Computed values

| formula | space group | system | functional | remark | result | observed |
|---|---|---|---|---|---|---|
| tetragonal strontium stannate | I4/mcm, tetragonal | - | PBE+D3 | doubtful: it includes the strain energy of another functional's geometry | energy per atom referenced to the Pm$\bar{3}$m structure -47.08 meV per atom | - |
| Y$_2$CdSe$_4$ | P3m1, trigonal | P3m1 ordering, 25% unlike pairs | PBEsol | - | theoretical density 4.418 g/cm³; average nearest-neighbor distance 2.641 Å; lattice parameter a 4.674 Å; c-axis length 24.08 Å | - |
| Sc2Se3 | Pnma | +1% biaxial strain in the (100) plane | PBE | - | volume per atom 21.7 Å³ per atom | - |
| titanium disulfide | P$\bar{3}$m1, trigonal | - | r2SCAN | doubtful | density of states within about 0.2 eV of the Fermi energy 0.089 states/eV per atom | - |
| LuNi$_2$Si$_2$ | I4/mmm, tetragonal | -1% (001) biaxial strain | PET-MAD-S 1.6 (machine-learned potential) | - | softest optical mode frequency at q = 0 (negative if unstable) 128.6 cm^-1 | - |
| Cs$_2$PbCdCl$_6$ | P4/mmm, tetragonal | +0.5% (001) biaxial strain | PET-MAD-S 1.6+D3(BJ) (machine-learned potential) | - | volume per atom 32.6 Å³ per atom | - |
| HfTiGe$_2$ | P2$_1$/m, monoclinic | - | SevenNet-l3i5 (machine-learned potential) | - | Hill-averaged shear modulus G$_H$ 47.24 GPa; Young's modulus E in the Hill approximation 126.3 GPa | - |
| CoGeH$_3$ | Cmcm, orthorhombic | at p = 4 GPa | r2SCAN+rVV10 | - | density of states within about 0.2 eV of the Fermi energy 0.311 states/eV per atom | - |
| In$_2$MnPbTe$_4$ | I$\bar{4}$2m, tetragonal | - | PBE | doubtful: it includes the strain energy of another functional's geometry | enthalpy of formation -0.12 eV/atom | - |
| GeSi$_2$ | Imma, orthorhombic | - | GFN1-xTB (tight binding) | - | m$_e$* 0.38 m_e | - |
| La$_2$FeScO$_6$ | R$\bar{3}$, rhombohedral | - | WC | doubtful: the gap is so narrow that the bands may be crossed or inverted | calculated band gap 0.12 eV | - |
| ZrTiSe$_4$ | P2/m, monoclinic | -1.5% (100) biaxial strain | PBE+D3(BJ) | - | strain energy per atom 4.388 meV per atom; mean in-plane stress σ$_∥$ (positive = tensile) -2.008 GPa | - |
| Zr2S3Se | Imm2 | - | MACE-MPA-0 (machine-learned potential) | without LO-TO splitting | highest-frequency Γ mode without LO–TO splitting 304 cm^-1 | - |
| MoN | P63/mmc | +3% shear strain between [11-20] and [1-100] | WC | - | calculated band gap 0.00 eV | unstrained MoN (P63mc): band gap = 0 eV (a metal, no gap) |
| Pt$_4$Ge$_3$Si$_3$ | P$\bar{6}$m2, hexagonal | +1% uniaxial strain parallel to [11$\bar{2}$0] | PBE | - | volume per atom 17.3 Å³ per atom | - |
| Tl$_2$FBr | P4/mmm, tetragonal | - | PBEsol | - | enthalpy of formation -1.11 eV/atom | - |